Formula	Space group	System	Functional	Remark	Result	measured
TaAu	Cmme	-	mBEEF	-	N(E) within ~0.2 eV of E<sub>F</sub> 0.646 states/eV per atom; avg. Fermi velocity v<sub>F</sub> 5.090 10⁵ m/s	-
GaAlN2	I-42d	-1.5% biaxial strain in the (001) plane	DFT-r2SCAN	-	lowest zone-center optical phonon frequency (negative if imaginary) 218.7 cm^-1; average lattice thermal conductivity at 300 K 107.4 W/m-K; κ<sub>L</sub> (⊥ c, 300 K) 104.5 W/m-K; c-axis component of the lattice thermal conductivity tensor at 300 K 113.1 W/m-K; direction-averaged lattice contribution to the thermal conductivity at 300 K with every element isotopically pure 113.6 W/m-K	-
Mg<sub>4</sub>ZnCdO<sub>6</sub>	C2/m, no. 12	-	DFT-PBEsol	-	ε<sub>s</sub> 16.6	-
CdAl<sub>4</sub>Sb<sub>4</sub>Te	R3m, no. 160	-	PET-OMAD-S (machine-learned potential)	without LO-TO splitting	highest phonon wavenumber at q = 0 (without LO–TO splitting) 325 cm^-1	-
CoIr3Sb4Te4	R3	+1.2% biaxial strain in the (0001) plane	HSE03	-	theoretical min. direct gap 1.244 eV	-
ZnIn2Te2Se2	C2	-	N12	-	enthalpy of formation -0.41 eV per atom	-
MgHg<sub>2</sub>Te<sub>3</sub>	Imm2, no. 44	under 2 GPa pressure	DFT-HSE06	-	unit cell dimension a 4.570 angstrom; lattice constant b 13.63 angstrom; c lattice constant 6.400 angstrom; theoretical density 6.731 g/cm3; mean nearest-neighbour distance 2.766 angstrom; smallest first-neighbour distance of mercury 2.796 angstrom	-
LaIr3Ge2	P6/mmm	-	DFT-PBEsol	-	N(E) within ~0.2 eV of E<sub>F</sub> 0.329 states/eV per atom; ħω_p (directional average) 4.977 eV; in-plane Drude plasma frequency 2.700 eV; c-axis unscreened plasma energy 7.728 eV; direction-averaged ρλ 15.90 10⁻¹⁶ Ω m²; basal-plane ρλ 42.11 10⁻¹⁶ Ω m²	-
KNaMg2Bi2	P4mm	-	r2SCAN+SOC	-	volume 31.6 Å^3/atom	-
ScAg<sub>2</sub>Ga<sub>2</sub>	I4/mmm, no. 139	-	DFT-HSE06	-	theoretical band gap 0.00 eV	-
Al<sub>2</sub>Si<sub>2</sub>S<sub>3</sub>O<sub>3</sub>	P1, no. 1	-	DFT-PBEsol	without LO-TO splitting	highest phonon wavenumber at q = 0 (without LO–TO splitting) 850 cm^-1	-
ZnCd<sub>2</sub>Al<sub>3</sub>Bi<sub>3</sub>Se<sub>3</sub>	Cm, no. 8	-	DFT-r2SCAN	-	lowest zone-center optical phonon frequency (negative if imaginary) 38.36 cm^-1	-
LaZnAl	Imm2, no. 44	-	DFT-PBEsol	-	volume 22.1 Å^3/atom	-
SrPb<sub>2</sub>SnTe<sub>4</sub>	P2/m, no. 10	-	SevenNet-l3i5 (machine-learned potential)	without LO-TO splitting	highest phonon wavenumber at q = 0 (without LO–TO splitting) 109 cm^-1	-
Ga2AlN3	I-4m2	-0.75% biaxial strain in the (110) plane	DD-RSH-CAM	-	theoretical min. direct gap 4.356 eV	Ga2AlN3 (alloy, P63mc): band gap 4.09 eV (film, photoluminescence peak)
Heusler FeCo<sub>2</sub>Ga	-	biaxially strained by +2.4% in the (001) plane, cell otherwise fixed	rSCAN	-	magnetic moment per atom 1.33 μ_B/atom	unstrained FeCo2Ga (Fm-3m): saturation moment per atom 1.292 μB
K<sub>2</sub>BrI	R-3m, no. 166	-	PET-OMAD-S (machine-learned potential)	-	lowest zone-center optical phonon frequency (negative if imaginary) 56.70 cm^-1	-
MgZrRuAg	P4mm, no. 99	-	DFT-HSE06	doubtful: it includes the strain energy of another functional's geometry	enthalpy of formation -0.35 eV per atom	-
NaAlZrO<sub>4</sub>	I-4, no. 82	-	MACE-MPA-0 (machine-learned potential)	-	Voigt–Reuss–Hill shear modulus 21.57 GPa; E<sub>Hill</sub> 54.88 GPa; elastic modulus C<sub>11</sub> 64.39 GPa; elastic modulus C<sub>12</sub> 24.06 GPa; elastic modulus C<sub>13</sub> 30.59 GPa; elastic modulus C<sub>33</sub> 62.60 GPa	-
Ga<sub>4</sub>BSb<sub>5</sub>	Imm2, no. 44	-	DFT-r2SCAN	-	enthalpy of formation -0.05 eV per atom	-
AsSBr	P-1	-	PET-OMat-S+D3(BJ) (machine-learned potential)	without LO-TO splitting	highest phonon wavenumber at q = 0 (without LO–TO splitting) 335 cm^-1	-
YZrLi2	Fm-3m	-	DFT-r2SCAN	-	enthalpy of formation 0.34 eV per atom	-
Mg<sub>2</sub>AgAlSe<sub>4</sub>	I-42m, no. 121	under biaxial strain of +1.6% in the (001) plane	DFT-r2SCAN	-	ε<sub>s</sub> 7.5	-
Co<sub>2</sub>CrS<sub>4</sub>	P-42m, no. 111	-	r2SCAN+rVV10	doubtful	N(E) within ~0.4 eV of E<sub>F</sub> 0.722 states/eV per atom; DOS spin polarization near E<sub>F</sub> -29.03 %; maximum spin magnetic moment on a single atom 1.814 μ_B	-
Ca2ZnCd3Ga2Al2	C2	-	PET-OMat-S (machine-learned potential)	-	Voigt–Reuss–Hill shear modulus 24.66 GPa; E<sub>Hill</sub> 63.45 GPa; highest Gamma-point phonon wavenumber of the calculated cell 249.7 cm^-1; CaZn<sub>2</sub>GaAl–CaCd<sub>2</sub>GaAl mixing energy (Imm2 endmembers as reference) 6.256 meV per atom; ν<sub>VRH</sub> 0.286; isotropic aggregate V<sub>P</sub> 4.037 km/s	-
Zr2Pt2GaSb	I-42d	-	SCAN0	-	theoretical min. direct gap 2.251 eV	-
LaIr<sub>3</sub>Rh<sub>2</sub>	P6/mmm, no. 191	-	DFT-PBEsol	-	basal-plane ρλ 8.725 10⁻¹⁶ Ω m²; c-axis resistivity–mean free path product 6.521 10⁻¹⁶ Ω m²; ν<sub>VRH</sub> 0.315; isotropic aggregate V<sub>P</sub> 4.919 km/s; v<sub>t</sub> (polycrystal) 2.557 km/s; Debye temperature from elastic wave velocities 330.0 K	-
Mn<sub>5</sub>Ni	P-62m, no. 189	-	DFT-r2SCAN	without LO-TO splitting	highest phonon wavenumber at q = 0 (without LO–TO splitting) 300 cm^-1	-
Fr2K3Cl5	C2/m	-	DFT-HSE06	-	lowest zone-center optical phonon frequency (negative if imaginary) 28.92 cm^-1	-
ZrNi<sub>4</sub>Ag	F-43m, no. 216	biaxially strained by +2.4% in the (001) plane, cell otherwise fixed	DFT-r2SCAN	-	N(E) within ~0.2 eV of E<sub>F</sub> 0.656 states/eV per atom; ħω_p (directional average) 3.538 eV; in-plane Drude plasma frequency 3.504 eV; c-axis unscreened plasma energy 3.606 eV; direction-averaged ρλ 12.85 10⁻¹⁶ Ω m²; basal-plane ρλ 13.01 10⁻¹⁶ Ω m²	-
Cu<sub>3</sub>SbS<sub>4</sub>	P-43m, no. 215	[111] axis strained by +2.4%, remaining dimensions unchanged	DFT-PBEsol	-	theoretical band gap 0.00 eV	unstrained Cu3SbS4 (famatinite, I-42m): band gap 0.74 eV (298 K)
BeHgS<sub>2</sub>	P-4m2, no. 115	-	DFT (LDA)	-	theoretical band gap 1.12 eV	-